Calculations on orthorhombic PdWNbZr (space group Immm) (+2% strain along [010], no Poisson relaxation) with GGA-PBEsol yield a lowest optical phonon at the zone centre (negative if imaginary) of 48.81 cm⁻¹. With HISS, we obtain for monoclinic Pt2Co (space group C2/m) a net magnetic moment of 1.02 μB per atom. Calculations on orthorhombic Al6PAs5 (space group C222) (under biaxial strain of -1.5% in the (001) plane) with r2SCAN+D4 yield a computed smallest direct gap of 1.822 eV. With vdW-DF-cx, we obtain for tetragonal Sn2PdCu5 (space group I4/mmm) (remark: doubtful: it includes the strain energy of another functional's geometry) a formation energy of -0.05 eV per atom. Calculations on rhombohedral Au4Pt3Ni (space group R-3m) with r²SCAN yield a density of states within about 0.4 eV of the Fermi level of 0.667 states/eV per atom, a spin polarisation near the Fermi level of -29.70 %, a highest zone-centre vibration of the computed cell of 186.2 cm⁻¹, a largest spin moment on one atom of 0.923 μB and an energy of mixing from PtAu and NiAu in the R-3m structure of -12.11 meV/atom. Calculations on trigonal Pb3S2Se (space group P-3m1) with HSE yield a computed band gap of 0.71 eV. With SevenNet-l3i5 (machine-learned potential), we obtain for orthorhombic ordered Cs2.5Na0.5H2F (space group Cmmm) a shear modulus (Hill average) of 7.81 GPa, a Young's modulus (Hill average) of 18.81 GPa, a highest zone-centre vibration of the computed cell of 661.4 cm⁻¹, a Poisson's ratio (Hill average) of 0.205, a longitudinal speed of sound in a polycrystal of 2.469 km/s and a transverse speed of sound in a polycrystal of 1.504 km/s. With GGA-PBEsol, we obtain for cubic AlCu2Ti (space group Fm-3m) (+1.5% strain applied along the [110] axis) a lowest optical phonon at the zone centre (negative if imaginary) of 136.7 cm⁻¹. With optB88-vdW, we obtain for hexagonal Ir3Ta (space group P63/mmc) (at the lattice parameters of TaNi3) a density of states within about 0.2 eV of the Fermi level of 0.279 states/eV per atom. Calculations on monoclinic La4O2Te3S (space group Cm) with r2SCAN+D3(BJ) (remark: doubtful: it includes the strain energy of another functional's geometry) yield a formation energy of -2.65 eV per atom. Calculations on TiIrGe (space group P-6m2) with DFT-LDA yield a volume of 14.5 Å³ per atom. Calculations on Cu3PTe4 (space group P-43m) with GGA-PBEsol (remark: without LO-TO splitting) yield a highest zone-center phonon frequency of 258 cm⁻¹. Calculations on trigonal Sc2CH2 (space group P-3m1) (under biaxial strain of +0.5% in the (0001) plane) with WC yield a volume of 10.5 Å³ per atom. Calculations on TiAgZn (space group P-6m2) with LAK yield a density of states within about 0.2 eV of the Fermi level of 0.722 states/eV per atom and a mean Fermi velocity of 3.300 10⁵ m/s. With r²SCAN, we obtain for HfSnTe4 (space group I-4) (remark: without LO-TO splitting) a highest zone-center phonon frequency of 190 cm⁻¹. With non-SCC DFTB (tight binding), we obtain for 15R-silicon carbide (+1.6% strain applied along the [11-20] axis) a lowest optical phonon at the zone centre (negative if imaginary) of 168.5 cm⁻¹. With HSE, we obtain for Y10ZnIn (space group I4/mmm) a computed band gap of 0.00 eV. With DD-RSH-CAM, we obtain for tetragonal MgSrO2 (space group P4/nmm) (at the lattice parameters of BaMgO2) a computed smallest direct gap of 5.815 eV. With r2SCANh, we obtain for monoclinic SnHf2SSe5 (space group Cm) a computed band gap of 0.81 eV. Calculations on tetragonal ordered Sr0.5Ca0.5PdSi (space group P4mm) with r²SCAN yield a formation energy of -0.69 eV per atom. With PBE0+SOC, we obtain for Zn7S2Te5 (space group R3m) a computed smallest direct gap of 1.632 eV. Calculations on Hf2TaSe4Te2 (space group P3m1) (+0.5% uniaxial strain along [1-100]) with rVV10 yield a lowest optical phonon at the zone centre (negative if imaginary) of 17.90 cm⁻¹. In the lab, GaMnCo2 (Fm-3m) shows a highest zone-centre phonon of 260 cm⁻¹ (film, room-temperature infrared reflectance and transmittance). With PET-OMat-S (machine-learned potential), we obtain for Heusler GaMnCo2 (space group Fm-3m) (+2% (111) biaxial strain, out-of-plane dimension fixed) (remark: without LO-TO splitting) a highest zone-center phonon frequency of 251 cm⁻¹. Calculations on tetragonal In2SSe2 (space group I41md) with r2SCAN+rVV10 yield a hole mass (harmonic mean over directions) of 0.474 m_e.